DFT results

Task: estimate the PBEsol result for rhombohedral As1 Se3 Tl3 in R3m (at 1 GPa).
Answer: V/N 26.8 Å3/atom
Measurements on As1 Se3 Tl3 (R3m) at ambient pressure find a volume of 28.50 Å³/atom (diffraction).

Q: What does HSE06 give for monoclinic Al1 Ga1 S2 Se1 in Cm?
A: The V/N is 23.2 Å3/atom.

Q: What does HSE06 give for tetragonal Fe1 N1 in I4/mmm?
A: The V/N is 9.5 Å3/atom.
Experimentally, Fe1 N1 (F-43m) has a volume of 9.99 Å³/atom (diffraction).

Q: What does HISS+SOC give for trigonal Mg5 Te6 Zn1 in P-31m?
A: The V/N is 25.7 Å3/atom.

Q: What does CHGNet 0.3.0 (machine-learned potential) give for WIrO4 in Cmmm (remark: doubtful: it relaxed to a cell whose proportions differ from the given one's by over 8%)?
A: The V/N is 11.6 Å3/atom.

Q: What does r2SCAN+SOC give for Ti4C3 in Cmmm?
A: The V/N is 11.5 Å3/atom.

Task: estimate the r2SCAN result for tetragonal Al2 B1 Ga1 N4 in I-42m.
Answer: V/N 9.4 Å3/atom

Task: estimate the MACE-MPA-0 (machine-learned potential) result for hexagonal Cu3 Sc1 in P6_3/mmc.
Answer: V/N 14.5 Å3/atom

Q: What does PBEsol+D3(BJ) give for HgI in I4/mmm (remark: doubtful: it relaxed to a cell whose proportions differ from the given one's by over 8%)?
A: The V/N is 31.6 Å3/atom.
Experiment gives HgI (I4/mmm) a volume of 35.39 Å³/atom (diffraction).

Task: estimate the sX-LDA result for tetragonal ordered Sc0.5Al0.5N in P4/mmm (at 1.5 GPa).
Answer: V/N 9.6 Å3/atom

Task: estimate the HSE06 result for scheelite CaWO4 (+1.5% uniaxial strain along [001]).
Answer: V/N 13.3 Å3/atom
In experiments on unstrained CaWO4 (I41/a), the volume is 13.04 Å³/atom (298 K, diffraction).

Q: What does r2SCAN give for orthorhombic Al1 Cu1 Mg1 in Cmcm?
A: The V/N is 16.2 Å3/atom.